| compound | symmetry | case | method | result | measured |
|---|---|---|---|---|---|
| ZrHfSnSe₆ | P3m1 | - | HSE | calculated Eg^dir 1.710 eV | - |
| Pb2O3 | R-3 | - | HSE | calculated Eg^dir 2.511 eV | - |
| NaAlGeSe4 | I-4 | on the lattice of AgAlGeSe4 | WC | calculated Eg^dir 1.889 eV | - |
| K2ScInO4 | P-6m2 | +2% biaxial strain in the (0001) plane | CAM-B3LYP | calculated Eg^dir 6.776 eV | - |
| AgAlZrSe₄ | I4̄ | - | HSE03 | calculated Eg^dir 2.571 eV | - |
| C₁₆H₁₁IS | P1 | - | DD-r2SCANH | calculated Eg^dir 3.297 eV | - |
| alpha-cristobalite silicon(IV) oxide | P4₁2₁2 | - | sX-LDA | calculated Eg^dir 7.099 eV; harmonic mean of the directional hole effective masses 1.869 m_e | SiO2 (P42/mnm): optical gap = 8.75 eV (single crystal, 290 K, optical absorption threshold) |
| C12H4I4Se2S4 | P-1 | - | r2SCANh | calculated Eg^dir 0.252 eV | - |
| C₂H₁₀BN | P2₁/c | at p = 3 GPa | r2SCAN+rVV10 | calculated Eg^dir 6.912 eV | - |
| Cd₄Zn₄Se₇Te | Pmm2 | sheared by +4.5% between the [001] and [100] axes | GW (G0W0@HSE06) | calculated Eg^dir 1.728 eV | - |
| CsInTe₂ | Ama2 | - | HSE | calculated Eg^dir 2.370 eV | - |
| TiSiO₄ (titanium orthosilicate) | I4₁/a | - | QSGW | calculated Eg^dir 5.290 eV | - |
| Ba₂AlGaSn₂H₂ | P3m1 | - | PBE0 | calculated Eg^dir 1.675 eV | - |
| AuCl₃ (auric chloride) | P2₁/c | ε_[100] = -1.5%, uniaxial | HSE06+D3 | calculated Eg^dir 2.698 eV; elastic strain energy 0.397 meV atom⁻¹; uniaxial tensile stress (negative in compression) -0.190 GPa | - |
| AlSe2 | P-1 | on the lattice of AlS2 | LDA | calculated Eg^dir 1.042 eV | - |
| Bi₂OS₂ | P4/nmm | biaxial ε∥ = -1.5%, (001) plane | HSE06+D3 | calculated Eg^dir 1.324 eV; elastic strain energy 6.564 meV atom⁻¹; average in-plane normal stress (+ tensile, − compressive) -3.107 GPa | Bi2OS2 (P4/nmm): optical gap = 0.99 eV (from a Tauc plot that assumes a direct transition, at an unstated temperature, by diffuse reflectance, on a powder) |
| Sn₅SSe₃Te | I4mm | uniaxial ε_[001] = +2%, ε⊥ = 0 | HSE03 | calculated Eg^dir 0.282 eV | - |
| HfPtS₃Te | P3m1 | - | HSE | calculated Eg^dir 1.429 eV; median of the optical transition energies 3.546 eV | - |
| cubic barium metatitanate | Pm3̄m | biaxial ε∥ = -2.4%, (001) plane | r2SCAN+SOC | calculated Eg^dir 2.235 eV | unstrained BaTiO3 (Pm-3m): band gap = 3.41 eV (thermal gap from high-temperature equilibrium conductivity (above 600 C), conductivity minimum vs PO2) |
| La4Ti3O12 | R-3 | +1.6% biaxial strain in the (0001) plane | mBJ | calculated Eg^dir 3.650 eV | unstrained La4Ti3O12 (R-3): band gap = 3.95 eV (powder, diffuse reflectance onset) |
| CsAcSe₂ | P6₃/mmc | - | HSEsol | calculated Eg^dir 3.330 eV | - |
| Ba₂SrBr₆ | P6̄2m | - | HSE | calculated Eg^dir 4.839 eV; shear modulus (VRH average) 12.75 GPa; E_VRH 33.55 GPa; single-crystal elastic constant C11 47.86 GPa; single-crystal elastic constant C12 27.02 GPa; single-crystal elastic constant C13 20.80 GPa | - |
| In3Ga3NP4As | P1 | - | r²SCAN | calculated Eg^dir 0.669 eV | - |
| In₂O₃ (diindium trioxide) | Cmc2₁ | biaxial ε∥ = +3%, (001) plane | evGW0@r2SCAN | calculated Eg^dir 2.729 eV | In2O3 (Ia-3): optical gap = 3.75 eV (direct, undoped) |